{"formula": "rhombohedral potassium niobate", "case": "ε_[0001] = +1%, uniaxial", "xc": "GW (G₀W₀@PBE)", "computed Eg [eV]": 3.94}
{"formula": "GaAlN2", "sg": "R3m", "case": "-0.75% uniaxial strain along [11-20]", "xc": "PBEsol", "remark": "without LO-TO splitting", "highest Γ-point phonon frequency [cm-1]": 709}
{"formula": "ZrNb3N4", "sg": "R-3m", "case": "at 2 gigapascals", "xc": "PBE", "volume per atom [Å^3/atom]": 11.0}
{"formula": "AgTa2Sb3", "sg": "P-4m2", "xc": "PBE", "computed Eg [eV]": 0.00}
{"formula": "AgAlO2", "sg": "P63/mmc", "case": "+1% biaxial strain in the (0001) plane", "xc": "PBEsol", "remark": "without LO-TO splitting", "highest Γ-point phonon frequency [cm-1]": 769, "experimental value": "unstrained AgAlO2 (3-layer polytype, R-3m): highest zone-centre phonon 711 cm⁻¹ (powder, Raman)"}
{"formula": "MgZnO2", "sg": "P3m1", "xc": "PBE+D3", "energy relative to the Pm phase [meV atom⁻¹]": -1.83}
{"formula": "Zn2SeTe", "sg": "P3m1", "xc": "PBE+U", "CBM effective mass [m₀]": 0.10}
{"formula": "hcp yttrium", "sg": "P63/mmc", "case": "ε_[11-20] = +1.5%, uniaxial", "xc": "PBEsol", "N(E) within ~0.2 eV of EF [states/eV per atom]": 1.925, "mean Fermi velocity ⟨vF⟩ [10⁵ m/s]": 2.639, "total energy per atom referenced to zero strain [meV atom⁻¹]": 1.197, "uniaxial stress (+ tensile, − compressive) [GPa]": 0.930}
{"formula": "CuFeV2O7", "sg": "C2", "xc": "PBEsol", "length of lattice vector a [angstrom]": 6.356, "unit-cell edge length b [angstrom]": 8.325, "unit-cell edge length c [angstrom]": 5.020, "ρ_calc [g cm⁻³]": 4.302, "average nearest-neighbor distance ⟨dNN⟩ [angstrom]": 1.767, "conventional unit-cell parameter β [°]": 104.4}
{"formula": "iridium(III) selenide", "sg": "Pbcn", "xc": "PBEsol", "first-shell Ir bond distance (max.) [angstrom]": 2.526}
{"formula": "LuBiTi2O6", "sg": "P4/mmm", "xc": "LDA", "N(E) within ~0.2 eV of EF [states/eV per atom]": 0.592}
{"formula": "GeSc2S2Te2", "sg": "I-4m2", "xc": "PBE", "E_form [eV/atom]": -0.97}
{"formula": "MoRu", "sg": "Pm-3m", "xc": "PBE", "volume per atom [Å^3/atom]": 15.1}
{"formula": "MgZn3O4", "sg": "Pmm2", "case": "at 10 gigapascals", "xc": "PBEsol", "length of lattice vector a [angstrom]": 3.174, "unit-cell edge length b [angstrom]": 6.322, "unit-cell edge length c [angstrom]": 4.434, "ρ_calc [g cm⁻³]": 5.308, "average nearest-neighbor distance ⟨dNN⟩ [angstrom]": 1.929}
{"formula": "TiTaRu2", "sg": "Fm-3m", "xc": "LDA", "lowest Γ-point phonon frequency excluding acoustic modes (imaginary reported as negative) [cm-1]": 168.8}
{"formula": "Ag2AuSn", "sg": "P3m1", "case": "at the lattice parameters of Ag2CuSn", "xc": "SCAN", "mean Fermi velocity ⟨vF⟩ [10⁵ m/s]": 10.09}